{"compound": "Al₂AsN", "space_group": "Cm", "system": "+1% biaxial strain in the (010) plane", "method": "optB88-vdW", "calculated band gap [eV]": 0.00}
{"compound": "ordered Sn₀.₇₅Ge₀.₂₅O₂", "space_group": "C2/m", "system": "+3% biaxial strain in the (001) plane, other dimensions held", "method": "HSE06@PBE", "calculated band gap [eV]": 1.90}
{"compound": "Ta3Ti3C4", "space_group": "P3m1", "method": "GGA-PBEsol", "calculated band gap [eV]": 0.00}
{"compound": "Cs2InSbBrCl5", "space_group": "I4mm", "method": "r²SCAN", "calculated band gap [eV]": 1.05}
{"compound": "MgZnW2O8", "space_group": "P2", "method": "HSE06@PBE", "calculated band gap [eV]": 4.96}
{"compound": "Zn₆S₂Se₃Te", "space_group": "P3m1", "method": "GGA-PBEsol", "calculated band gap [eV]": 0.30}
{"compound": "Sc₂Se₂Te", "system": "freestanding sheet", "method": "PBE+SOC", "calculated band gap [eV]": 0.81}
{"compound": "WSeTe", "system": "freestanding sheet, +1.2% biaxial strain in its plane", "method": "WC", "calculated band gap [eV]": 1.14}
{"compound": "W2S3Se", "system": "sheet", "method": "HSE", "calculated band gap [eV]": 2.30}
{"compound": "cubic TiBaO₃", "measured": "band gap = 3.41 eV (thermal gap from high-temperature equilibrium conductivity (above 600 C), conductivity minimum vs PO2)", "method": "GW (G0W0@PBE)", "calculated band gap [eV]": 3.03}
{"compound": "BiIn₂Ni₂", "space_group": "P3m1", "method": "revPBE", "calculated band gap [eV]": 0.00}
{"compound": "ZnCdMg₆Se₈", "space_group": "Cmmm", "system": "+1% biaxial strain in the (100) plane, other dimensions held", "method": "HSE06@PBE", "calculated band gap [eV]": 1.04}
{"compound": "AlGa₅Sb₆", "space_group": "P3m1", "system": "+0.75% biaxial strain in the (11-20) plane", "method": "GGA-PBEsol", "calculated band gap [eV]": 0.00}
{"compound": "ScK₃F₂Cl₄", "space_group": "I4/mmm", "method": "PBE0", "calculated band gap [eV]": 6.31}
{"compound": "CuSbBr₄", "space_group": "P2/m", "method": "GW (G0W0@LDA)", "calculated band gap [eV]": 1.39}
{"compound": "InGaPSb", "space_group": "P3m1", "system": "at 6 GPa", "method": "HSE06+D3(BJ)", "calculated band gap [eV]": 0.98}
{"compound": "InAl2P3", "space_group": "Cmc21", "system": "-2.25% biaxial strain in the (001) plane, other dimensions held", "method": "GGA-PBE", "remark": "doubtful: the k-points may have missed a band edge, or a crossing of bands", "calculated band gap [eV]": 1.79}
{"compound": "HfTe2", "space_group": "P-3m1", "system": "+2.4% uniaxial strain along [0001], other dimensions held", "method": "rev-vdW-DF2", "calculated band gap [eV]": 0.00}
{"compound": "Fe2AsI", "system": "sheet", "method": "HSE", "calculated band gap [eV]": 0.00}
{"compound": "2H-SiC", "space_group": "P63mc", "measured": "band gap = 3.2 eV (2H)", "method": "GGA-PBE", "calculated band gap [eV]": 2.28}
{"compound": "GaBi₃O₆", "space_group": "R3", "method": "HSE", "calculated band gap [eV]": 3.29}
{"compound": "CoLiCsF₄", "space_group": "P4/mmm", "method": "HSE03", "calculated band gap [eV]": 0.00}
{"compound": "Cd4Se3S", "space_group": "P-43m", "system": "+0.5% biaxial strain in the (001) plane", "method": "LDA", "calculated band gap [eV]": 0.28}
{"compound": "MoSeS", "space_group": "P3̄m1", "system": "-1% uniaxial strain along [11-20]", "measured": "MoSeS (P3m1): band gap = 1.96 eV (film, 1 layer, 13 K, scanning tunnelling spectroscopy)", "method": "HSE06@PBE", "calculated band gap [eV]": 1.15}